{"formula": "Hf2Au", "sg": "I4/mmm", "case": "+2.4% biaxial strain in the (001) plane, other dimensions held", "xc": "PBE+rVV10L", "D(E) averaged from about 0.2 eV below to about 0.2 eV above EF [states/eV per atom]": 0.400, "average Fermi velocity [10⁵ m/s]": 4.376, "strain energy [meV per atom]": 20.42, "average in-plane stress (tensile positive) [GPa]": 6.462}
{"formula": "CoCu2Al", "sg": "P4/mmm", "xc": "DFT (PBEsol)", "remark": "without LO-TO splitting", "highest phonon wavenumber at q = 0 (without LO–TO splitting) [cm⁻¹]": 327}
{"formula": "rocksalt strontium telluride", "experimental value": "smallest direct gap = 3.6 eV (optical spectroscopy)", "xc": "HSE06+D3(BJ)", "calculated energy gap [eV]": 2.40}
{"formula": "L11 PtCu", "sg": "R-3m", "case": "+3% biaxial strain in the (0001) plane", "xc": "PET-MAD-S 1.6 (machine-learned potential)", "remark": "without LO-TO splitting", "highest phonon wavenumber at q = 0 (without LO–TO splitting) [cm⁻¹]": 250}
{"formula": "β-tin", "sg": "I41/amd", "xc": "DFT (LDA)", "D(E) averaged from about 0.2 eV below to about 0.2 eV above EF [states/eV per atom]": 0.462, "average Fermi velocity [10⁵ m/s]": 13.06, "free-carrier plasma energy averaged over all directions [eV]": 9.242, "in-plane Drude plasma frequency [eV]": 9.543, "bare c-axis plasma frequency ωp,c [eV]": 8.607, "direction-averaged ρλ [10⁻¹⁶ Ω m²]": 8.213}
{"formula": "face-centered cubic silver", "case": "at 20 GPa", "experimental value": "Ag (Fm-3m) at ambient pressure: plasma energy = 8.81 eV", "xc": "PBE+D3(BJ)", "D(E) averaged from about 0.2 eV below to about 0.2 eV above EF [states/eV per atom]": 0.242, "average Fermi velocity [10⁵ m/s]": 14.84, "free-carrier plasma energy averaged over all directions [eV]": 9.708, "direction-averaged ρλ [10⁻¹⁶ Ω m²]": 7.807}
{"formula": "Mg6CdIn", "sg": "P-6m2", "xc": "DFT (PBEsol)", "incompressibility [GPa]": 43}
{"formula": "germanium monosulfide", "sg": "R3m", "xc": "DFT (PBEsol)", "Hill-averaged shear modulus GH [GPa]": 38.70, "VRH-averaged elastic modulus E [GPa]": 93.13, "C11 [GPa]": 126.6, "C12 [GPa]": 28.47, "C13 [GPa]": 32.51, "C33 [GPa]": 58.86}
{"formula": "wurtzite indium phosphide", "experimental value": "InP (F-43m): volume = 25.03 Å³/atom (diffraction)", "xc": "GFN1-xTB (tight binding)", "V/N [Å³/atom]": 26.7}
{"formula": "LiAg", "sg": "Pm-3m", "case": "on the lattice of ScAg", "xc": "rSCAN", "remark": "doubtful", "average Fermi velocity [10⁵ m/s]": 9.514}
{"formula": "In2GaSb3", "sg": "I-4m2", "xc": "DFT (PBEsol)", "incompressibility [GPa]": 45}
{"formula": "GaBAs2", "sg": "P-4m2", "case": "-2.4% biaxial strain in the (001) plane", "xc": "hybrid DFT (HSE06)", "calculated lowest direct bandgap [eV]": 1.431}